Simulation summary

When Cs2SnPbBr6 (space group P4/m) is calculated with MACE-MPA-0 (machine-learned potential), the mean atomic volume is 41 Å^3/atom.

When CaMg3Zn (space group P2_1/m) is calculated with r2SCAN, the mean atomic volume is 24 Å^3/atom.

When ordered In0.25Ga0.75As0.125P0.125Sb0.75 (space group Imm2) is calculated with PET-OMAD-S (machine-learned potential), the mean atomic volume is 28 Å^3/atom.

We ran PBEsol on Pd3Cu7 (space group C2/m) and found that its mean atomic volume is 12 Å^3/atom.

When Sn4C2AsSe (space group Amm2) is calculated with r2SCAN, the mean atomic volume is 19 Å^3/atom.

In the lab, BaSO4 (Pnma) shows a volume of 14.45 Å³/atom (diffraction). When barite (barium sulfate) is calculated with HSE06, the mean atomic volume is 15 Å^3/atom.

When RbMgIrCl6 (space group P312) is calculated with HSE06, the mean atomic volume is 29 Å^3/atom.

When TiPtSi2 (space group Pmn2_1) is calculated with PBEsol, the mean atomic volume is 14 Å^3/atom.

When ordered W0.5Mo0.5Pd2 (space group P4/mmm) is calculated with PBEsol, the mean atomic volume is 15 Å^3/atom.

In the lab, TaCo3 (Pm-3m) shows a volume of 12.36 Å³/atom (diffraction). We ran r2SCAN on TaCo3 (space group P6_3/mmc) and found that its mean atomic volume is 12 Å^3/atom.

We ran LDA on Ni2InSn3 (space group Pn-3m) and found that its mean atomic volume is 19 Å^3/atom.

We ran HSE06 on α-magnesium sesquicarbide and found that its mean atomic volume is 13 Å^3/atom.